Calculated properties

| Crystal | Space group | Case | Theory | Remark | Result | measured |
|---|---|---|---|---|---|---|
| C4H4I2HgN2 | C2/c | - | rVV10 | - | Debye temperature Θ$_{D}$ from the average sound velocity 126.2 K | - |
| Hf2 Si4 Ta3 | P2$_{1}$/c | - | LDA | doubtful: it includes the strain energy of another functional's geometry | formation energy per atom -0.81 eV atom⁻¹ | - |
| Ga1 Nb1 O4 | C2/m | - | PET-OMat-S (machine-learned potential) | - | volume 13.0 Å³ per atom | Ga1 Nb1 O4 (C2): volume = 12.59 Å³/atom (diffraction) |
| Au4 Br8 Li3 Na1 | R$\bar{3}$m | -1.2% equibiaxial strain in (0001) | HSE06 | - | a 8.329 Å; c 22.99 Å; D$_{calc}$ 5.305 g/cm^3; average nearest-neighbor distance 2.503 Å; distance from lithium to the closest atom in its first coordination shell 2.744 Å; longest Li–X distance (X = first-shell neighbor) 2.793 Å | - |
| Ga4AlInN6 | R3 | +2% biaxial strain in the (11-20) plane, other dimensions held | HSE06 | - | calculated band gap 2.70 eV | - |
| Al1 C2 Cr2 Ti1 | P6$_{3}$/mmc | -2% [0001] uniaxial strain | PBEsol | - | mean density of states in a window of roughly ±0.4 eV centred on E$_{F}$ 0.672 states/eV per atom; spin polarization ratio near the Fermi energy 17.83 %; highest spin magnetic moment among all atomic sites 0.693 μB; strain energy per atom 3.812 meV/atom; axial stress under uniaxial loading (tensile positive) -5.995 GPa | - |
| Hf4Ga3Al | Pmm2 | - | PBEsol | - | bulk modulus K 128 GPa | - |
| FePd3Ni2 | Cmmm | - | r²SCAN | - | mean density of states in a window of roughly ±0.2 eV centred on E$_{F}$ 0.753 states/eV per atom; spin polarization ratio near the Fermi energy -63.48 %; polycrystalline shear modulus in the Voigt-Reuss-Hill approximation 78.88 GPa; E$_{Hill}$ 208.0 GPa; highest spin magnetic moment among all atomic sites 3.470 μB; Poisson's ratio (Voigt–Reuss–Hill average) 0.318 | - |
| C3 Hf2 V2 | C2/m | - | PBEsol | - | mean density of states in a window of roughly ±0.2 eV centred on E$_{F}$ 0.409 states/eV per atom | - |
| Fe4 Mg1 Ti1 | F$\bar{4}$3m | +0.5% [111] uniaxial strain | SevenNet-0 (machine-learned potential) | - | strain energy per atom 0.191 meV/atom; axial stress under uniaxial loading (tensile positive) 0.948 GPa | - |
| Ba2 O8 Si3 | P2$_{1}$ | +1.5% equibiaxial strain in (001) | rigid-ion Morse (force field) | - | volume 16.4 Å³ per atom | unstrained Ba2 O8 Si3 (P21): volume = 15.67 Å³/atom (diffraction) |
| La1 O1 Si1 | R$\bar{3}$m | - | SevenNet-0 (machine-learned potential) | - | formation energy per atom -2.12 eV atom⁻¹ | - |
| Ag6Cu2Zn | Fmmm | - | HSE12s | - | mean density of states in a window of roughly ±0.2 eV centred on E$_{F}$ 0.246 states/eV per atom | - |
| Al1 Ga3 O6 | R3 | +2% equibiaxial strain in (0001) | HSE06@PBE | - | calculated band gap 4.70 eV | Al0.5Ga1.5O3 (alloy, monoclinic beta, C2/m): band gap = 5.15 eV (film, XPS energy loss onset) |
| Al1 Bi2 O6 Ru1 | R$\bar{3}$ | - | PBEsol | - | mean density of states in a window of roughly ±0.2 eV centred on E$_{F}$ 0.443 states/eV per atom; spin polarization ratio near the Fermi energy -85.91 %; highest spin magnetic moment among all atomic sites 0.719 μB | - |
| NiTeBr | R3m | on the lattice of RhTeBr | r2SCAN+rVV10 | - | magnetic moment per atom 0.33 Bohr magnetons per atom | - |